PET-MAD-S 1.6 (machine-learned potential) gives Ga3BP4 (R3m) (+2% uniaxial strain along [0001]) a volume per atom of 18.2 Å³ per atom.

r2SCAN gives hexagonal strontium copper arsenide SrCuAs (P-6m2, hexagonal) a volume per atom of 22.4 Å³ per atom.

HISS predicts that MgZn5 (R32) has a volume per atom of 15.8 Å³ per atom.

PET-OMat-S (machine-learned potential) predicts that orthorhombic Mg-Cu-Ga compound Mg2CuGa3 (Pmm2, orthorhombic) has a volume per atom of 17.6 Å³ per atom.

SG4 gives tetragonal Fe-Cu-Ga compound FeCu2Ga4 (I4/mmm, tetragonal) (biaxial ε∥ = -3%, (100) plane) a volume per atom of 13.2 Å³ per atom.

HSE06 gives LaAuF6 (Fm-3m) a volume per atom of 21.5 Å³ per atom.

PBEsol predicts that MnCoNiCd (F-43m) has a volume per atom of 12.8 Å³ per atom.

PBEsol gives hexagonal nickel germanide Ni3Ge (P63/mmc, hexagonal) ([1-100] axis strained uniaxially by -2.4%) a volume per atom of 10.9 Å³ per atom.

PBEsol predicts that cubic Hf4Ge3C (Pm-3m, cubic) has a volume per atom of 17.6 Å³ per atom.

PET-OMAD-S (machine-learned potential) gives trigonal strontium lanthanum platinum phosphide SrLaPt2P2 (P-3m1, trigonal) a volume per atom of 21.1 Å³ per atom.

r2SCAN gives orthorhombic gallium niobate (GaNbO4) (Cmcm, orthorhombic) a volume per atom of 12.5 Å³ per atom. When GaNbO4 (C2) is measured, the volume is 12.59 Å³/atom (diffraction).

PBEsol predicts that trigonal barium osmium oxide Ba2OsO6 (P-3m1, trigonal) has a volume per atom of 13.9 Å³ per atom.

BEEF-vdW predicts that SrI2 (R-3m) has a volume per atom of 50.7 Å³ per atom. Experiment gives SrI2 (Pbca) a volume of 41.18 Å³/atom (diffraction).

HSEsol predicts that orthorhombic Mn-Al-Pb compound MnAlPb (Pnma, orthorhombic) has a volume per atom of 21.0 Å³ per atom.

PBEsol predicts that trigonal Cd2HgS2Te (P3m1, trigonal) has a volume per atom of 27.9 Å³ per atom.

r2SCAN gives trigonal ordered BeHg0.5Zn1.5Te3 (P3m1, trigonal) a volume per atom of 27.7 Å³ per atom.

PET-MAD-S 1.6 (machine-learned potential) gives trigonal rubidium lithium aluminum fluoride Rb2LiAlF6 (P-3m1, trigonal) (biaxial ε∥ = -2%, (11-20) plane) a volume per atom of 14.1 Å³ per atom.

r2SCAN predicts that monoclinic Co2NiSi3P6 (C2, monoclinic) (biaxial ε∥ = -2.4%, (010) plane) has a volume per atom of 16.3 Å³ per atom.

PBEsol predicts that Zn2BN2Cl (C2/c) has a volume per atom of 13.8 Å³ per atom.

MACE-MPA-0 (machine-learned potential) gives HfRuIrAl (F-43m) a volume per atom of 15.5 Å³ per atom.

WC gives orthorhombic rubidium aluminum sulfide RbAlS2 (Ama2, orthorhombic) a volume per atom of 31.3 Å³ per atom.

r2SCAN+rVV10 gives Pb5S2Se2Te (R3m) (+2% uniaxial strain along [0001]) a volume per atom of 28.9 Å³ per atom.

r2SCAN+SOC gives V2GaC MAX phase ([11-20] axis strained uniaxially by +1.2%) a volume per atom of 11.9 Å³ per atom.

HSE06 predicts that tetragonal FrCs4HBr4 (I4/m, tetragonal) ([100] axis strained uniaxially by +3%) has a volume per atom of 48.3 Å³ per atom.

AM05 predicts that Nb2MoAu (P4/mmm) has a volume per atom of 16.7 Å³ per atom.

rVV10 gives trigonal GeBi4STe6 (P-3m1, trigonal) a volume per atom of 33.4 Å³ per atom.

r2SCAN gives monoclinic Mg2BN2Br (C2/c, monoclinic) (at p = 8 GPa) a volume per atom of 13.8 Å³ per atom.

SevenNet-l3i5 (machine-learned potential) predicts that tetragonal Y-Sc-Cu compound YScCu (I4mm, tetragonal) has a volume per atom of 22.7 Å³ per atom.

mBEEF gives cubic boron phosphide a volume per atom of 11.5 Å³ per atom. When it is measured, the volume is 11.77 Å³/atom (diffraction).

HSE06 gives Cd3HgSb4As4 (R3m) (+1.5% biaxial strain in the (0001) plane) a volume per atom of 26.2 Å³ per atom.

r2SCAN predicts that orthorhombic Al6P5As (Pmm2, orthorhombic) has a volume per atom of 20.9 Å³ per atom.

HSE06 predicts that tetragonal strontium palladium gold silicide SrPdAuSi2 (I-4m2, tetragonal) ([110] axis strained uniaxially by +1.2%) has a volume per atom of 19.2 Å³ per atom.